{"compound": "ordered Ba0.5Sr0.5S", "space_group": "#129", "system": "at T = 300 K", "method": "r2SCAN+rVV10", "wavenumber below which modes carry 50% of the heat in a polycrystal with 100 nm grains [cm⁻¹]": 66, "wavenumber below which modes carry 90% of the heat in a polycrystal with 100 nm grains [cm⁻¹]": 124}
{"compound": "C4H8MnN2O6", "space_group": "#15", "method": "r2SCAN+U+rVV10", "highest phonon frequency ω_max [cm⁻¹]": 3393, "ωLO,max at Γ [cm⁻¹]": 3393, "average phonon frequency ⟨ω⟩ [cm⁻¹]": 1014, "Debye temperature from the mean phonon frequency [K]": 1945, "max. phononic bandgap width [cm⁻¹]": 1209, "ZPVE [meV/atom]": 188.6}
{"compound": "GeSi3O8", "space_group": "P3221", "method": "r2SCAN", "remark": "signs depend on the cell's orientation", "piezoelectric strain constant d11 [pC/N]": 3.1, "piezoelectric strain constant d14 [pC/N]": 0.3}
{"compound": "MnFe3Co4 intermetallic", "space_group": "#229", "method": "PBEsol", "ħω_p (majority spin) [eV]": 4.0, "majority-spin density of states at the Fermi level [per eV per atom]": 0.14, "majority-spin electron–phonon coupling constant λ": 0.066, "majority-spin transport electron-phonon coupling constant": 0.064, "ωp for minority-spin electrons [eV]": 2.3, "Fermi-level DOS of minority-spin electrons [per eV per atom]": 0.26}
{"compound": "ottemannite ditin trisulfide", "space_group": "#62", "system": "S 2p, reference: 2H-TaS2, in space group 194", "method": "r2SCAN", "EB referred to the valence-band maximum (VBM) [eV]": 161.11, "BE shift [eV]": 0.30, "core-level shift excluding final-state screening [eV]": 0.14, "final-state contribution to the core-level shift [eV]": 0.16}
{"compound": "CuBS2", "space_group": "#122", "system": "at T = 300 K", "method": "r2SCAN", "cubic force at classical thermal amplitudes (% of harmonic)": 16, "% of heat-carrying phonon scattering from 4ph processes": 8, "wave-like tunneling share of κL in percent": 2}
{"compound": "strontium chromium fluoride SrCrF5", "space_group": "#15", "method": "r2SCAN+U", "net magnetic moment μ [μB/atom]": 0.00}
{"compound": "copper magnesium oxide Cu2MgO4", "space_group": "#88", "method": "r2SCAN", "shortest Cu–O distance [Å]": 1.82, "shortest Mg–O distance [Å]": 2.19}
{"compound": "CaCu5-type YFe5", "space_group": "P6/mmm", "method": "r2SCAN", "remark": "without LO-TO splitting", "top zone-centre optical mode [cm⁻¹]": 309}
{"compound": "barium calcium zinc antimonide BaCaZnSb2", "space_group": "#36", "system": "at T = 600 K", "method": "r2SCAN+rVV10", "median heat-carrier MFP [nm]": 8.8, "median phonon group velocity (heat-carrying modes) [km/s]": 1.8, "median relaxation time of heat-carrying phonons [ps]": 4.4}
{"compound": "Mg3[BPO4(OH)3]2·6H2O", "space_group": "#2", "system": "CB electrons", "method": "HSE06 + SOC", "Seebeck coefficient α for a doping density of 1e+18/cm³ at 900 K [μV K⁻¹]": -552, "Seebeck coefficient α for a doping density of 1e+19/cm³ at 900 K [μV K⁻¹]": -354, "Seebeck coefficient α for a doping density of 1e+20/cm³ at 900 K [μV K⁻¹]": -169}
{"compound": "calcium aluminum arsenide CaAl2As2", "space_group": "#166", "method": "r2SCAN", "Fröhlich α (electrons)": 0.500, "Eb (electron polaron) [meV]": 17, "polaronic electron mass [m0]": 0.39, "hole–LO-phonon Fröhlich coupling αh": 0.344, "hole polaron stabilization energy [meV]": 12, "hole effective mass including the polaron correction [m0]": 0.22}
{"compound": "thallous formate", "space_group": "#52", "method": "r2SCAN", "remark": "without LO-TO splitting", "top zone-centre optical mode [cm⁻¹]": 2930}
{"compound": "B27 hafnium monoboride", "method": "r2SCAN", "remark": "without LO-TO splitting", "top zone-centre optical mode [cm⁻¹]": 644}
{"compound": "BiSe2", "space_group": "C2/m", "method": "HSE06 + SOC", "intrinsic electron or hole concentration at 600 K [cm^-3]": 2.9e+16, "intrinsic electron or hole concentration at 900 K [cm^-3]": 7.6e+17}
{"compound": "rutile-type iridium(IV) oxide", "method": "r2SCAN", "a-axis thermal pressure coefficient at 300 K [MPa/K]": 2.8, "thermal pressure slope ∂Pth/∂T along b at 300 K [MPa/K]": 2.8, "thermal pressure slope ∂Pth/∂T along c at 300 K [MPa/K]": 3.0}
{"compound": "barium manganese oxide Ba2Mn2O5", "space_group": "#55", "method": "r2SCAN+U", "F_vib(50 K) [meV/atom]": 54, "F_vib(100 K) [meV/atom]": 52, "F_vib(200 K) [meV/atom]": 41, "F_vib(298 K) [meV/atom]": 22, "F_vib(600 K) [meV/atom]": -76, "F_vib(1000 K) [meV/atom]": -263}
{"compound": "Ba2P7I", "space_group": "#11", "system": "at T = 300 K", "method": "r2SCAN+rVV10", "wavenumber below which modes carry 50% of the heat in a polycrystal with 100 nm grains [cm⁻¹]": 43, "wavenumber below which modes carry 90% of the heat in a polycrystal with 100 nm grains [cm⁻¹]": 89}
{"compound": "LiZnPO4·H2O", "space_group": "#33", "system": "mobile holes (h⁺)", "method": "r2SCAN + SOC", "remark": "The holes are so heavy that they may hop rather than move in bands, which the calculation assumes", "Seebeck coefficient α for a doping density of 1e+18/cm³ at 600 K [μV K⁻¹]": 807, "Seebeck coefficient α for a doping density of 1e+19/cm³ at 600 K [μV K⁻¹]": 609, "Seebeck coefficient α for a doping density of 1e+20/cm³ at 600 K [μV K⁻¹]": 410, "Seebeck coefficient α for a doping density of 1e+21/cm³ at 600 K [μV K⁻¹]": 210}
{"compound": "potassium gold oxide KAu2O4", "space_group": "#88", "method": "r2SCAN", "remark": "may be too low, without LO-TO splitting", "highest phonon frequency ω_max [cm⁻¹]": 673}
{"compound": "CaV2O5", "space_group": "Pmmn", "method": "r2SCAN+U", "specific heat capacity at 300 K [kJ/(kg K)]": 0.669}
{"compound": "yttrium nickel palladium oxide Y2NiPdO6", "space_group": "#14", "method": "r2SCAN+U and HSE06", "ε∞": 5.86, "lattice contribution to the permittivity ε_latt": 9.79, "refractive index": 2.42, "birefringence Δn": 0.081, "reflectivity below the band gap": 0.172, "αe [Å³ per formula unit]": 16.7}
{"compound": "YPS", "space_group": "#62", "system": "at T = 300 K", "method": "r2SCAN", "κL,a [W/mK]": 5.0, "b-axis lattice thermal conductivity [W/mK]": 6.5, "c-axis phonon thermal conductivity kph [W/mK]": 6.0, "observed": "Y2Si2O7 (C2/m): thermal conductivity 6.5 W/(m K) (polycrystal, 295 K, TDTR on single grains), thermal conductivity 5.4 W/(m K) (295 K)"}
{"compound": "MgPdBi intermetallic", "space_group": "#216", "method": "r2SCAN", "dimensionless electron–phonon coupling (EPC) strength λ": 0.35, "percentage of the electron-phonon coupling constant λ from the three lowest branches [%]": 53, "superconducting Tc [K]": 0.00, "anisotropic superconducting transition temperature [K]": 0.00, "phonon-enhanced Sommerfeld coefficient [mJ/(K² mol of formula units)]": 3.5, "total density of states at EF (spin up + spin down) [per eV per atom]": 0.37}
{"compound": "orthorhombic Ga2Se3", "space_group": "Imm2", "system": "electrons", "method": "r2SCAN + SOC", "maximum PF/τ at 300 K [×10¹⁰ W/(m K² s)]": 6.9, "maximum PF/τ at 600 K [×10¹⁰ W/(m K² s)]": 21, "maximum PF/τ at 900 K [×10¹⁰ W/(m K² s)]": 43}
{"compound": "barium hexafluoropalladate(IV)", "space_group": "#148", "method": "r2SCAN", "low-frequency dielectric constant": 7.6}
{"compound": "kieserite-type MgSeO4·H2O", "space_group": "C2/c", "method": "r2SCAN", "Fröhlich α (electrons)": 2.30, "Eb (electron polaron) [meV]": 169, "polaronic electron mass [m0]": 0.86, "hole–LO-phonon Fröhlich coupling αh": 5.87, "mean energy of the longitudinal polar phonons [meV]": 71}
{"compound": "CuAsO4", "space_group": "C2/m", "method": "r2SCAN+rVV10", "remark": "without LO-TO splitting", "top zone-centre optical mode [cm⁻¹]": 744}
{"compound": "Ge3As2Se6", "space_group": "R-3m", "method": "HSE06 + SOC", "intrinsic electron or hole concentration at 300 K [cm^-3]": 1.5e+15, "intrinsic electron or hole concentration at 600 K [cm^-3]": 5.7e+17, "intrinsic electron or hole concentration at 900 K [cm^-3]": 5.3e+18}
{"compound": "niobium vanadium sulfide Nb3VS6", "space_group": "#182", "method": "r2SCAN", "remark": "may be too low, without LO-TO splitting", "highest phonon frequency ω_max [cm⁻¹]": 420}
{"compound": "ordered CdTe0.2S0.8", "space_group": "#160", "system": "at T = 300 K", "method": "r2SCAN+rVV10", "median group speed of heat-carrying modes in the direction of best heat conduction [km/s]": 1.1, "median lifetime of heat-carrying phonons along the direction of highest thermal conductivity [ps]": 18}
{"compound": "NdTaO4", "space_group": "C2/c", "method": "r2SCAN", "avg. on-site spring constant k of Nd [N/m]": 221, "avg. on-site spring constant k of Ta [N/m]": 626, "avg. on-site spring constant k of O [N/m]": 225}